Simulation summary

crystal & symmetry & system & functional & remark & result & observed \\
\hline
Mo3NbSe6Te2 & P3m1 & biaxially strained by +0.8% in the (0001) plane & r2SCAN+D3(BJ) & - & out-of-plane strain normal to (0001) -0.364 % & - \\
molybdenum tungsten boride (MoWB) & P4/mbm & - & HSE06 & - & volume 12.1 Å³/atom & - \\
copper silver oxide (Cu3AgO4) & Fmmm & - & LDA & doubtful: the average over energy may be far from the value at the Fermi level itself, and can even change the other way & electronic DOS in a window of about ±0.4 eV centered on the Fermi energy 0.525 states/eV per atom & - \\
CuAl2-type Cr2B & - & biaxially strained by -1% in the (001) plane & r²SCAN & - & out-of-plane strain normal to (001) 0.776 % & - \\
L12 SnNi3 & Pm-3m & biaxially strained by -1% in the (001) plane & SevenNet-l3i5 (machine-learned potential) & - & strain energy Es 1.569 meV per atom; direction-averaged in-plane stress σip (positive for tension) -1.981 GPa & - \\
In3PAs2 & I-4m2 & - & SevenNet-0+D3(BJ) (machine-learned potential) & - & wavenumber of the lowest-lying optical phonon at the Brillouin zone centre (negative if imaginary) 51.57 cm⁻¹ & - \\
CrIr2 intermetallic & Cmcm & - & PBEsol+DMFT & - & computed electronic band gap 0.00 eV & - \\
Cu2MgSiS4 & I-42m & - & LDA & - & volume 17.9 Å³/atom & Cu2MgSiS4 (Pmn21): volume = 18.83 Å³/atom (293 K, diffraction) \\
CuRb2Po2 & Ibam & - & PBEsol & - & electronic DOS in a window of about ±0.2 eV centered on the Fermi energy 0.847 states/eV per atom & - \\
foordite Nb2SnO6 & - & biaxially strained by +3% in the (001) plane & PBE0 & - & computed electronic band gap 3.33 eV & unstrained Nb2SnO6 (C2/c): band gap = 2.3 eV \\
Pd6Cu2Zn & Fmmm & - & PET-OMat-S (machine-learned potential) & - & volume 14.4 Å³/atom & - \\
scheelite-type VScO4 & - & -1.6% uniaxial strain parallel to [110] & PBEsol & - & computed electronic band gap 2.18 eV & unstrained VScO4 (I41/amd): optical gap = 3.49 eV (77 K, lowest band of the luminescence excitation spectrum) \\